With DFT (LDA), we obtain for beta-quartz SiO₂ a V/N of 13.4 Å3/atom. In the lab, it shows a volume of 13.23 Å³/atom (diffraction).
With DFT-PBE, we obtain for a two-dimensional crystal of Bi₂SSeTe (remark: doubtful) an ionization energy of 6.31 eV.
With DFT-PBE, we obtain for NbN [I4₁md] a theoretical energy gap of 0.32 eV. Experimentally, NbN (Fm-3m) has a band gap of 0 eV (a metal, no gap).
With rVV10, we obtain for WRe₃Se₂Te₆ [P3m1] a heat of formation of 0.14 eV/atom.
With PET-OMat-S (machine-learned potential), we obtain for VN [I4/mmm] (on the lattice of CrN) a highest Γ-point phonon frequency of the simulation cell of 534.0 1/cm.
With PBEsol0, we obtain for SiGe₃ [P3m1] a theoretical direct gap E_g,dir of 1.636 eV.
Calculations on Cd₃SeTe₂ [P-3m1] with DFT-PBEsol yield a D(E) averaged from about 0.2 eV below to about 0.2 eV above E_F of 0.348 states/eV per atom.
With DFT-r2SCAN, we obtain for Ge2SSe [R-3m] (at 2 GPa) a theoretical energy gap of 0.00 eV. Experimentally, Ge2SSe (alloy, Pnma) at ambient pressure has a band gap of 1.28 eV (optical absorption).
With DFT (LDA), we obtain for CdNiCl₄ [C2/m] (+1.2% [010] uniaxial strain) a max. atomic spin moment m_s of 1.376 μB, an E_strained − E_unstrained of 0.661 meV per atom and an axial stress under uniaxial loading (tensile positive) of 0.868 GPa.
Calculations on NaNbO₃ [Amm2] (-2% [010] uniaxial strain) with WC yield an effective mass of electrons of 0.48 mₑ.
With PET-MAD-S 1.6 (machine-learned potential), we obtain for TaNbP₂ [Imm2] (-1% biaxial strain parallel to (001)) an E_strained − E_unstrained of 3.152 meV per atom and a half-trace of the in-plane stress tensor (compression negative) of -3.240 GPa.
Calculations on HfSn₃O₈ [P-42m] with optB88-vdW (remark: doubtful) yield a reciprocal of the direction-averaged inverse hole effective mass of 1.369 mₑ.
With PET-OMAD-S+D3(BJ) (machine-learned potential), we obtain for tetradymite-type Sb₂SeTe₂ (+1.6% biaxial strain parallel to (0001)) an E_strained − E_unstrained of 1.935 meV per atom and a half-trace of the in-plane stress tensor (compression negative) of 0.705 GPa.
Calculations on CoNiGeSi [P2₁] (+0.8% biaxial strain parallel to (001)) with DFT-PBE yield a first-shell Ni bond distance (max.) of 2.874 Å and an out-of-plane strain normal to (001) of -0.843 %.
Calculations on In₂BAs₃ [P3m1] with DFT-HSE06 yield a theoretical energy gap of 0.00 eV.
With DFT-PBE, we obtain for HfSiO₄ [Cmmm] (-1.2% biaxial strain parallel to (100)) a V/N of 10.2 Å3/atom. In the lab, unstrained HfSiO4 (I41/amd) shows a volume of 10.73 Å³/atom (diffraction).
Calculations on Mo₂Ru₃ [P-3m1] (5 GPa) with SevenNet-0 (machine-learned potential) yield a V/N of 14.6 Å3/atom.
Calculations on Cd₂SSe [P3m1] with DFT-PBEsol yield a theoretical energy gap of 0.66 eV.
Calculations on MnNiP [P-62m] with DFT-PBE yield a magnetization M of 0.78 μB per atom.
Calculations on Ti₃Co₃GeSi₂ [P-62m] with PW91 yield a D(E) averaged from about 0.2 eV below to about 0.2 eV above E_F of 0.776 states/eV per atom.
With DFT-PBEsol, we obtain for InGaN₂ [R3m] (1 GPa) a theoretical energy gap of 0.24 eV. In experiments on In0.5Ga0.5N (alloy, wurtzite, P63mc), the band gap is 1.75 eV (film, 295 K, optical absorption).
With DFT-PBE, we obtain for AlSb [Pmmn] an a-axis length of 4.052 Å, a lattice parameter b of 5.683 Å, a c-axis lattice parameter of 4.135 Å, a calculated density of 5.189 g/cm3, an average nearest-neighbor distance ⟨d_NN⟩ of 2.872 Å and a shortest Al nearest-neighbour distance of 2.872 Å. Measurements on AlSb (sphalerite, F-43m) find a density of 4.218 g/cm³.
With DFT-PBEsol, we obtain for hexagonal WSi2 [P6222] (+2% biaxial strain in the (11-20) plane, other dimensions held) (remark: without LO-TO splitting) a highest Γ-point phonon frequency of 396 1/cm. Experimentally, WSi2 (I4/mmm) has a highest zone-centre phonon of 450 cm⁻¹ (film, Raman scattering).
Calculations on ZrTaNb₂N₄ [Pmm2] (-2% biaxial strain parallel to (001)) with DFT-r2SCAN yield a D(E) averaged from about 0.2 eV below to about 0.2 eV above E_F of 0.319 states/eV per atom, an E_strained − E_unstrained of 18.79 meV per atom and a half-trace of the in-plane stress tensor (compression negative) of -13.96 GPa.
Calculations on YSc2AlN4 [Cm] (+0.75% biaxial strain in the (100) plane) with DFT-PBEsol yield a theoretical energy gap of 0.29 eV.
With PET-OMat-S (machine-learned potential), we obtain for W2TeS6O3 [Cmmm] a V/N of 23.4 Å3/atom.
Calculations on wurtzite CuI (+3% [0001] uniaxial strain) with DFT-PBE (remark: doubtful) yield a mean electronic dielectric constant ε_∞ of 6.190 and an isotropically averaged refractive index n(λ → ∞) of 2.488. Measurements on unstrained CuI (F-43m) find an electronic permittivity of 5.5 (optical dielectric constant). Measurements on unstrained CuI (cubic, F-43m) find a refractive index of 2.346 (at 589 nm).
With DFT-PBE, we obtain for Ba₂ZrSnO₆ [P4/mmm] a bulk modulus K of 144 GPa.
Calculations on NbTaCSi [Pmm2] (constrained to the NbWCSi lattice) with DFT-PBE yield a D(E) averaged from about 0.2 eV below to about 0.2 eV above E_F of 0.471 states/eV per atom and a ⟨v_F⟩ of 2.892 10⁵ m/s.
Calculations on Pd₂AuNiGe₂ [P-6m2] with DFT-PBEsol yield a heat of formation of -0.18 eV/atom.
With DFT-PBEsol, we obtain for α-GeTe [R3m] (+2.4% [0001] uniaxial strain) an a-axis length of 4.143 Å, a c-axis lattice parameter of 10.74 Å, a calculated density of 6.250 g/cm3, an average nearest-neighbor distance ⟨d_NN⟩ of 2.821 Å, a shortest Ge nearest-neighbour distance of 2.821 Å and a first-shell Ge bond distance (max.) of 3.172 Å. In the lab, unstrained GeTe (R3m) shows a = 4.16, c = 10.677 Å (powder XRD) and a density of 6.14 g/cm³.
Calculations on BiSbTe₃ [P2₁/m] (+1% biaxial strain parallel to (001)) with HSE03 yield a theoretical energy gap of 0.30 eV.